A neutral Bi-on-As antisite defect (BiAs) in Ca₂BiAs (P4/mmm, #123) (32-atom cell, chemical potentials of the pure elements) was studied in PET-MAD-S 1.6 (machine-learned potential), where its defect formation energy equals 0.80 eV.
Within PET-OMat-S (machine-learned potential), W₂AlInO₈ (Cm, #8) (remark: doubtful) is found to have a bulk modulus of 197 GPa.
Within r2SCAN meta-GGA, the neutral Ga vacancy (VGa) (11-fold site) in ScIr₂Ga₄ (R-3m, #166) (49-atom supercell) is found to have a density of states within about 0.4 eV of the Fermi level of 0.421 states/eV per atom.
Within BEEF-vdW, Zr6CoIn2 (P-62m) is found to have a density of states within about 0.4 eV of the Fermi level of 1.168 states/eV per atom.
the Zr₄NiP (101) surface (P4/mcc, #124) (6.1 Å thick film) was studied in r2SCAN meta-GGA, where its work function equals 3.43 eV.
the In₃Al₂P₃Sb₂ (11-20) surface (R3m, #160) (4.2 Å thick film) was studied in r2SCAN meta-GGA, where its electron affinity equals 3.65 eV.
W substituting for Ni in Ni (Fm-3m) (3.7% W) was studied in HSE06 hybrid DFT, where its density of states within about 0.4 eV of the Fermi level equals 0.398 states/eV per atom, its spin polarisation near the Fermi level equals -38.77 %, its net spin moment of the cell equals 17.88 μB and its largest spin moment on one atom equals 0.953 μB.
Experiment gives undoped RuSi (P213) a band gap of 0.26 eV (electrical transport). Within r2SCAN0, Mn substituting for Si in FeSi-type RuSi (P213) (1 in 16) (remark: doubtful) is found to have a calculated widest gap near the Fermi level of 0.917 eV and a calculated gap between filled and empty levels of 0.917 eV.